Computed values

WMoO5 in Amm2 | PBE | cell parameter a 3.811 Å | cell parameter along the b axis 3.778 Å | cell length c 13.08 Å | D_calc 6.347 g/cm^3 | mean nearest-neighbor separation 1.911 Å | distance from molybdenum to the closest atom in its first coordination shell 1.905 Å
YCrO4 (yttrium chromium oxide) in I4_1/a, biaxially strained by +2% in the (001) plane | PBE | cell parameter a 5.140 Å | cell length c 11.13 Å | D_calc 4.629 g/cm^3 | mean nearest-neighbor separation 1.840 Å | distance from yttrium to the closest atom in its first coordination shell 2.401 Å | longest center-to-vertex distance in the Y coordination polyhedron 2.402 Å; vs expt.: unstrained YCrO4 (I41/a): a = 5, c = 11.259 Å (synchrotron powder XRD)
BiSbTe3 in Pmc2_1, biaxially strained by +0.8% in the (001) plane | PBE+D3(BJ) | cell parameter a 4.309 Å | cell parameter along the b axis 12.22 Å | cell length c 12.42 Å | D_calc 7.248 g/cm^3 | mean nearest-neighbor separation 2.960 Å | distance from antimony to the closest atom in its first coordination shell 2.859 Å
8H-ZnS, biaxially strained by -1% in the (0001) plane | PBEsol | cell parameter a 3.750 Å | cell length c 24.94 Å | D_calc 4.263 g/cm^3 | mean nearest-neighbor separation 2.308 Å | distance from sulfur to the closest atom in its first coordination shell 2.308 Å | longest center-to-vertex distance in the S coordination polyhedron 2.320 Å; vs expt.: unstrained ZnS (8H, P63mc): a = 3.82, c = 24.96 Å; unstrained ZnS (wurtzite, P63mc): density = 4.09 g/cm³ (natural mineral)
Ba2TiZrO6 (barium titanium zirconium oxide) in P4/mmm, pressurized to 4.5 GPa | PBEsol | cell parameter a 4.062 Å | cell length c 8.064 Å | D_calc 6.360 g/cm^3 | mean nearest-neighbor separation 2.156 Å | distance from zirconium to the closest atom in its first coordination shell 2.031 Å | longest center-to-vertex distance in the Zr coordination polyhedron 2.102 Å
Co3NiSi8 (cobalt nickel silicide) in Pmmm | PBEsol | cell parameter a 3.762 Å | cell parameter along the b axis 5.337 Å | cell length c 7.512 Å | D_calc 5.067 g/cm^3 | mean nearest-neighbor separation 2.293 Å
covellite CuS in P6_3/mmc | PBEsol | cell parameter a 3.743 Å | cell length c 16.18 Å | D_calc 4.851 g/cm^3 | mean nearest-neighbor separation 2.175 Å; vs expt.: a = 3.796, c = 16.382 Å (covellite, single crystal, single-crystal XRD), density = 4.671 g/cm³ (covellite, synthetic)
PbSrTi2O6 (lead strontium titanium oxide) in P4mm, under uniaxial strain of -1.5% in the [110] direction | PBEsol | cell parameter a 3.874 Å | cell length c 7.972 Å | D_calc 6.752 g/cm^3 | mean nearest-neighbor separation 2.046 Å | distance from oxygen to the closest atom in its first coordination shell 1.831 Å | longest center-to-vertex distance in the O coordination polyhedron 2.146 Å
SrTiO3 in P4/mbm | PBEsol | cell parameter a 5.510 Å | cell length c 3.896 Å | D_calc 5.153 g/cm^3 | mean nearest-neighbor separation 2.107 Å | distance from oxygen to the closest atom in its first coordination shell 1.948 Å | longest center-to-vertex distance in the O coordination polyhedron 1.948 Å; vs expt.: SrTiO3 (Pm-3m): density = 5.12 g/cm³ (293 K)
Er2V12GaGe11 (erbium vanadium gallium germanide) in P-6m2 | PBE | cell parameter a 5.236 Å | cell length c 17.05 Å
Pt4SSe4Te3 in Cm, biaxially strained by +3.6% in the (001) plane | r²SCAN+D3(BJ) | cell parameter a 22.81 Å | cell parameter along the b axis 3.968 Å | cell length c 6.486 Å | D_calc 8.883 g/cm^3 | mean nearest-neighbor separation 2.537 Å | distance from platinum to the closest atom in its first coordination shell 2.424 Å
Au3Ag3Sn2 in Amm2, -2.4% biaxial strain in the (001) plane | PBE | cell parameter a 4.967 Å | cell parameter along the b axis 5.842 Å | cell length c 10.66 Å | D_calc 12.37 g/cm^3 | mean nearest-neighbor separation 2.909 Å | distance from gold to the closest atom in its first coordination shell 2.919 Å
calcite-type GaBO3, under uniaxial strain of -1% in the [1-100] direction | PBEsol | cell parameter a 4.559 Å | cell length c 14.22 Å | D_calc 4.971 g/cm^3 | mean nearest-neighbor separation 1.501 Å | distance from gallium to the closest atom in its first coordination shell 1.984 Å | longest center-to-vertex distance in the Ga coordination polyhedron 2.004 Å; vs expt.: unstrained GaBO3 (R-3c): a = 4.566, c = 14.176 Å (100 K, diffraction)
Ca5HfMn4O15 (calcium hafnium manganese oxide) in R-3m | PBE+U | cell parameter a 5.413 Å | cell length c 33.57 Å
ordered In0.5Ga0.5Se in P4/mmm | PBEsol | cell parameter a 3.973 Å | cell length c 5.663 Å | D_calc 6.363 g/cm^3 | mean nearest-neighbor separation 2.809 Å | distance from selenium to the closest atom in its first coordination shell 2.809 Å | longest center-to-vertex distance in the Se coordination polyhedron 2.831 Å
PbBi2TiO6 in R3, +2% biaxial strain in the (0001) plane | PBEsol | cell parameter a 5.994 Å | cell length c 14.46 Å | D_calc 8.517 g/cm^3 | mean nearest-neighbor separation 2.103 Å | distance from oxygen to the closest atom in its first coordination shell 1.904 Å | longest center-to-vertex distance in the O coordination polyhedron 2.646 Å